Q: What does PET-OMat-S (machine-learned potential) give for alpha-Hf(0001) (15.0 Å thick film)?
A: The surface energy σ is 1.8 J/m^2.

Task: estimate the BEEF-vdW result for In substituting for Si (8-fold site) in BaPd6Si4 in P-6m2 (1 in 12).
Answer: substitutional energy 0.4 eV

Task: estimate the SCAN+rVV10 result for the Pt_Ir defect in CrFe₄Ir in F4̄3m (substitution level 1/4).
Answer: density of electronic states g(E) within roughly 0.4 eV on either side of the Fermi level 0.854 states/eV per atom, spin polarization P close to the Fermi level 18.63 %, net magnetic moment of the simulation cell (spin only) 60.99 μ_B and maximum spin magnetic moment on a single atom 3.248 μ_B

Q: What does HSE06 give for LuHOSe(0 1 0) in P2₁/m (3.9 Å thick film)?
A: The geometric slab thickness excluding atomic radii is 4.195 Å and the minimum distance between any two atoms is 0.959 Å.

Task: estimate the HSE12 result for a (110) surface slab of Fr₂Se (roughly 15 Å in thickness, outermost Fr sites occupied by Cs).
Answer: E_vac − E_CBM 1.4 eV

Task: estimate the r2SCAN result for a (110) film of Zr2NbIn (about 12 Å thick, with Sn for the outermost In).
Answer: density of electronic states g(E) within roughly 0.2 eV on either side of the Fermi level 1.101 states/eV per atom

Q: What does PBEsol+DMFT give for the neutral Vac_Ni defect in Fe₅Co₂Ni in I4/mmm (32-atom supercell)?
A: The maximum long-time d-shell magnetic moment in the paramagnetic phase is 2.268 μ_B and the maximum instantaneous local moment of a d shell is 2.608 μ_B.

Task: estimate the HSE06 result for PtCoNi₂Si₂ in P4mm.
Answer: computed band gap E_g 0.0 eV

Q: What does PBEsol give for CdHg₂Se₃ in Cc?
A: The G_Hill is 14.53 GPa, the E_VRH is 39.87 GPa and the polycrystalline Poisson's ratio ν (Hill average) is 0.371.

Q: What does PBEsol give for Cs₂AsF₅ in I4mm?
A: The heat of formation is -2.5 eV per atom.

Q: What does LDA give for Pt₃GaO₈ in R3̄m?
A: The density of electronic states g(E) within roughly 0.4 eV on either side of the Fermi level is 0.588 states/eV per atom.

Task: estimate the AM05 result for Cu3AgZn2Si2S8 in C2 (remark: doubtful: it includes the strain energy of another functional's geometry).
Answer: mixing enthalpy with respect to I4̄ Cu₂ZnSiS₄ and I4̄ Ag₂ZnSiS₄ 16.07 meV/atom

Q: What does TASK give for LaAsS(0 1 0) in Pnma (9.8 Å thick film) (remark: doubtful)?
A: The work function is 3.8 eV.

Q: What does HSE06 give for ZnSiSb₂(1 1 0) in I4̄2d (12.8 Å thick film)?
A: The ionisation energy is 5.0 eV.

Q: What does r2SCAN+rVV10 give for SnO in Pca2₁?
A: The volume is 19 Å³ per atom.
Experiment gives SnO (P4/nmm) a volume of 18.13 Å³/atom (296 K, diffraction).

Task: estimate the PBEsol result for ScHfTaO6 in P42nm.
Answer: volume 12 Å³ per atom